Calculated properties

crystal & space group & lab value & functional & bulk modulus [GPa] \\
\hline
ferrosilite (FeSiO3) & No. 61 & bulk modulus = 101 GPa (ferrosilite (orthorhombic pyroxene), single crystal, 298 K, adiabatic) & DFT-r2SCAN & 87 \\
Mo2BC & No. 63 & - & BEEF-vdW & 313 \\
MgAgAs-type ErPdSb & - & - & DFT-r2SCAN & 101 \\
BaB6 & Pm-3m & - & DFT (LDA) & 159 \\
Ti5Si3 & P63/mcm & bulk modulus = 140 GPa (single crystal, Hill average of elastic constants measured by resonance) & OFR2 & 149 \\
chalcopyrite CuInTe2 & - & bulk modulus = 36 GPa (chalcopyrite) & r2SCAN0 & 50 \\
ZrGeO4 & No. 88 & bulk modulus = 238 GPa & DFT-r2SCAN & 226 \\
wurtzite InN & No. 186 & bulk modulus = 144 GPa (wurtzite, X-ray diffraction) & rVV10 & 118 \\
zircon GdVO4 & - & bulk modulus = 114.6 GPa (powder, ultrasonic measurements) & revPBE & 109 \\
rock-salt LiCl & No. 225 & bulk modulus = 29.8 GPa (rocksalt, 293 K) & PBE+D3 & 37 \\
YAB (YAl3(BO3)4) & R32 & - & HSE06+D3 & 213 \\
MnSiO3 & P21/c & bulk modulus = 102 GPa (clinopyroxene P21/c) & revTPSS & 85 \\
Li2O & Fm-3m & bulk modulus = 75 GPa (antifluorite (alpha), powder XRD under pressure) & r2SCAN0 & 93 \\
zinc-blende CdSe & - & CdSe (P63mc): bulk modulus = 53 GPa & optB86b-vdW & 49 \\
rutile MgF2 & P42/mnm & bulk modulus = 101.32 GPa (tetragonal) & vdW-DF2 & 95 \\
EuB6 & No. 221 & bulk modulus = 167 GPa (single crystal, 200 K, ultrasonic) & vdW-DF2 & 147 \\